Hf2TiN3 (C2/m) (under uniaxial strain of -3% in the [001] direction) was studied in DFT (PBEsol), where its lattice constant a equals 13.63 Å, its b lattice parameter equals 3.168 Å, its unit-cell edge length c equals 6.040 Å, its density equals 11.68 g/cm3, its avg. NN distance r_NN equals 2.166 Å and its minimum first-shell coordination distance d_min of Ti equals 2.131 Å.

Within HSE06@PBE, Mo4SSe7 (P3m1) (-1.5% biaxial strain in the (0001) plane) is found to have a calculated band gap of 1.08 eV.

Within DFT-LDA, Pb3ZrHf2O9 (P4/mmm) (under an applied pressure of 10 GPa) is found to have a cell volume per atom of 13.0 Å³ per atom.

Within r2SCAN meta-GGA, aluminum antimonide (AlSb) (R-3m) (under an applied pressure of 8 GPa) is found to have a cell volume per atom of 20.3 Å³ per atom. Experimentally, AlSb (F-43m) at ambient pressure has a volume of 28.86 Å³/atom (diffraction).

Within DFT (PBE), chalcopyrite lithium indium selenide is found to have a lowest optical-branch frequency at the BZ center (negative for an imaginary mode) of 62.74 cm-1.

Within SevenNet-0+D3(BJ) (machine-learned potential), α-zinc thioaluminate (remark: without LO-TO splitting) is found to have an ω_max(Γ) of 440 cm-1.

Within r2SCAN meta-GGA, Gd2Au2GaAs (P-6m2) (remark: doubtful) is found to have a spin polarization near E_F of 36.33 %.

Sn3CGe2 (I-4m2) (under uniaxial strain of +4.5% in the [110] direction) was studied in DFT (PBEsol), where its cell volume per atom equals 24.2 Å³ per atom.

La4Y2O9 (C2/m) (under biaxial strain of +1.6% in the (001) plane, other dimensions fixed) was studied in PET-OMAD-S (machine-learned potential) (remark: doubtful: it relaxed to a cell whose proportions differ from the given one's by over 8%), where its elastic strain energy equals 6.247 meV/atom and its ⟨σ_∥⟩ (tension positive) equals 3.984 GPa.

Within TPSS, Al3N2P (P3m1) is found to have a DOS within ~0.4 eV of E_F of 0.100 states/eV per atom.

Within PET-OMat-S (machine-learned potential), Fe2Ru3Ni3 (Pmmm) is found to have a G_H of 99.36 GPa and an E_VRH of 257.8 GPa.

Within r2SCAN meta-GGA, Co2Cu3 (R-3m) is found to have a net magnetic moment μ of 0.72 μB per atom.